We ran r2SCAN meta-GGA on KLiTe(001) surface [#129] and found that its surface energy γ is 0.16 J/m2.
We ran r2SCAN meta-GGA on Al₂TeSe₂ [#9] and found that its mass per unit volume is 4.09 g/cc, its ΔE vs. competing phases is 54 meV/atom and its cohesive energy per atom is 3.73 eV atom⁻¹.
When CaAl₂Se₂S₂ [#40] is calculated with r2SCAN meta-GGA, the atomic volume is 23.6 Å3/atom.
We ran r2SCAN meta-GGA on Y₃Cu₉Al₂ [#71] and found that its K_0 is 106 GPa.
We ran HSE06 with spin-orbit coupling on Al2SbAs [I-42d] and found that its E_g,dir − E_g (HSE06+SOC) is 0.00 eV, its SOC-induced band gap narrowing (HSE06) is 0.15 eV and its band gap calculated using HSE06 without spin–orbit coupling is 1.82 eV.
We ran QSGW with the vertex on LiCl [#186] and found that its smallest direct gap in vertex-corrected quasiparticle self-consistent GW is 9.66 eV and its quasiparticle band gap from QSGW including vertex corrections is 9.66 eV. In experiments on LiCl (Fm-3m), the band gap is 9.5 eV (approximate, exciton absorption not clearly separated, optical absorption). In experiments on LiCl (NaCl structure, Fm-3m), the band gap is 9.4 eV.
When CsMnCrF₆ [#74] is calculated with r2SCAN+U, the atomic volume is 16.3 Å3/atom.
When La₆UO₁₂ [#148] is calculated with HSE06 hybrid DFT, the atomic volume is 16.5 Å3/atom. Experimentally, it has a volume of 16.62 Å³/atom (diffraction).
We ran r2SCAN meta-GGA on tetragonal spinel MgMn₂O₄(001) surface and found that its ionisation energy is 4.85 eV.
When Nd₂Mn₃Cu₉As₇ [#174] is calculated with r2SCAN meta-GGA (remark: 4f moments left out; the magnetic order is undecided), the maximum local magnetic moment is 4.12 μ_B, the saturation magnetic polarisation J_s is 0.17 T, the abs((N_↑ − N_↓)/(N_↑ + N_↓)) at E_F is 6 % and the magnetic energy difference ΔE = E_other − E_FM (lowest-energy other order) is -108 meV per magnetic atom.
When Mn₂CoB₂ [#127] (double counting: fixed, bands: r2scan, kelvin: 600) is calculated with r2SCAN+DMFT at 600 K with a fixed double counting, the minimum of the magnetic-ion character at the VBM and at the CBM (DMFT, 0 if gapless or if the gap is set by a wide band) is 0.00 %.
When BeGeP₂ [#122] is calculated with AFQMC on the volume (with the RPA's size correction), the AFQMC bulk modulus is 95.1 GPa, the AFQMC atomic volume is 17.32 Å3/atom and the volume correction ΔV/V from AFQMC is -0.9 %.
We ran r2SCAN meta-GGA on FeB₂ [#62] and found that its atomic volume is 7.1 Å3/atom. When FeB2 (P6/mmm) is measured, the volume is 8.12 Å³/atom (diffraction).
When Mg₅VO₆(131) surface [#12] is calculated with r2SCAN+U, the ionisation energy is 2.40 eV.
When TiCuGe [#62] is calculated with r2SCAN meta-GGA, the formation energy from the elements is -0.46 eV atom⁻¹.
We ran a learned potential, harmonic, on a structure that the potential relaxed and DFT didn't on RbInTe [#63] and found that its MLIP-predicted lowest ω_opt(Γ) (< 0 if imaginary) is 41 cm^-1, its ω_max(Γ) (MLIP, no LO-TO splitting) is 177 cm^-1, its minimum phonon frequency over cell-doubling q-points with a machine-learned interatomic potential (negative values denote imaginary frequencies) is 12 cm^-1, its imaginary soft-mode frequency from an ML potential (most negative value, 0 if none) is 0 cm^-1, its MLIP maximum phonon frequency is 177 cm^-1 and its ⟨ω_ph⟩ (ML potential) is 88 cm^-1.
We ran r2SCAN meta-GGA on CaZr₂Ir₂(105) surface [#139] and found that its surface energy γ is 1.49 J/m2.
We ran r2SCAN meta-GGA on Cr₃GaN [#115] and found that its maximum local magnetic moment is 2.43 μ_B, its saturation magnetic polarisation J_s is 0.00 T, its abs((N_↑ − N_↓)/(N_↑ + N_↓)) at E_F is 0.00 % and its magnetic energy difference ΔE = E_other − E_FM (lowest-energy other order) is -236 meV per magnetic atom.
When Fe₉ZnGe₂ [#139] is calculated with r2SCAN meta-GGA, the atomic volume is 12.1 Å3/atom.
When Ca₂BiGaO₆ [#146] is calculated with HSE06 hybrid DFT, the computed minimum vertical gap between the valence and conduction bands is 2.62 eV and the computed energy gap including spin-orbit interaction is 2.52 eV.
When Ag₂HgSnSe₂S₂ [#7] is calculated with G0W0 with spin-orbit coupling, the computed band gap is 0.57 eV.
When B2 DyAl is calculated with r2SCAN meta-GGA, the atomic volume is 23.0 Å3/atom.
We ran r2SCAN+U on CuMg₂V₂O₈ [#14] (remark: the magnetic order is undecided) and found that its magnetization M is 0.08 Bohr magnetons per atom.
We ran r2SCAN meta-GGA on Hf₂TiN₃ [#194] and found that its magnetization M is 0.00 Bohr magnetons per atom.